DFT results

BEEF-vdW gives CrFeCoSi (F-43m) a mean atomic volume of 11.1 Å³/atom.
Experiment gives ZrB2 (P6/mmm) a volume of 10.18 Å³/atom (diffraction). SCAN predicts that AlB2-type ZrB2 (P6/mmm) has a mean atomic volume of 10.2 Å³/atom.
r²SCAN+D3(BJ) gives ordered ZnGeP0.5As1.5 (No. 5) a mean atomic volume of 21.5 Å³/atom.
LDA predicts that BSe (No. 166) ((0001) biaxial strain, ε = +0.8%) has a mean atomic volume of 15.7 Å³/atom.
SCAN+rVV10 gives FrLuSe2 (R-3m) (-0.8% biaxial strain in the (10-10) plane) a mean atomic volume of 31.0 Å³/atom.
PBEsol gives Mg6Hf2ZrIn3 (No. 12) (4 GPa) a mean atomic volume of 19.7 Å³/atom.
r2SCAN predicts that TaNbRu3 (No. 63) has a mean atomic volume of 15.6 Å³/atom.
LDA gives SnGe4C (No. 119) (3 GPa) a mean atomic volume of 18.9 Å³/atom.
r²SCAN+rVV10 predicts that GeSe2 (No. 166) (remark: doubtful: it relaxed to a cell whose proportions differ from the given one's by over 8%) has a mean atomic volume of 23.5 Å³/atom.
PBEsol predicts that AgBiF4 (No. 141) ((001) biaxial strain, ε = +2.4%) has a mean atomic volume of 15.4 Å³/atom.
In the lab, Li3As (P63/mmc) shows a volume of 16.27 Å³/atom (diffraction). r2SCAN gives Li3As (No. 225) (remark: doubtful) a mean atomic volume of 14.0 Å³/atom.
HISS predicts that Li2Si (No. 166) has a mean atomic volume of 16.7 Å³/atom.
BEEF-vdW gives Ca2Ag2Al (Immm) a mean atomic volume of 25.1 Å³/atom.
PBEsol predicts that NiInSn (No. 46) has a mean atomic volume of 18.1 Å³/atom.
rev-vdW-DF2 predicts that Cd3SeTe2 (No. 25) has a mean atomic volume of 33.8 Å³/atom.
PBEsol predicts that InTlBi2 (No. 122) has a mean atomic volume of 39.1 Å³/atom.
PET-OMAD-S (machine-learned potential) gives Pd2AgZn (Fm-3m) (at 8 GPa) a mean atomic volume of 14.0 Å³/atom.
BEEF-vdW predicts that V3S2 (I4/mmm) has a mean atomic volume of 15.5 Å³/atom.
HSEsol predicts that BaMgAl (No. 139) (under uniaxial strain of -2% in the [110] direction) has a mean atomic volume of 30.8 Å³/atom.
EAM (force field) predicts that Ni2AgAl (Fmmm) (remark: doubtful: it relaxed to a cell whose proportions differ from the given one's by over 8%) has a mean atomic volume of 14.4 Å³/atom.
HISS+SOC predicts that VPd2Au (No. 123) (under uniaxial strain of -0.75% in the [100] direction) has a mean atomic volume of 15.0 Å³/atom.
PBEsol predicts that MoAsP (No. 31) has a mean atomic volume of 17.2 Å³/atom.
TM gives HfPt2Cu (No. 139) a mean atomic volume of 15.2 Å³/atom.
r2SCAN predicts that Ag2Au2SnSb (No. 99) has a mean atomic volume of 20.5 Å³/atom.
In the lab, AgInO2 (R-3m) shows a volume of 14.63 Å³/atom (diffraction). WC gives delafossite AgInO2 (R-3m) a mean atomic volume of 14.9 Å³/atom.
N12 predicts that Ni2C (No. 189) has a mean atomic volume of 8.2 Å³/atom.
MACE-MPA-0 (machine-learned potential) gives ordered W0.5Mo0.5Si0.5Ge1.5 (No. 8) (under uniaxial strain of -1% in the [100] direction) a mean atomic volume of 14.9 Å³/atom.
r2SCAN predicts that ZrTi2Pt3Si3 (No. 156) has a mean atomic volume of 17.6 Å³/atom.
r²SCAN+D3(BJ) gives MgY2O4 (No. 63) a mean atomic volume of 13.0 Å³/atom.
SevenNet-l3i5 (machine-learned potential) gives Pd5Zn (Cmmm) a mean atomic volume of 15.2 Å³/atom.
r2SCAN predicts that Be2Hg2ZnS5 (I-4m2) (-1.2% uniaxial strain along [110]) has a mean atomic volume of 19.5 Å³/atom.
PET-OMat-S (machine-learned potential) gives Ba3Fe2S6 (No. 139) (remark: not the ground state) a mean atomic volume of 25.5 Å³/atom.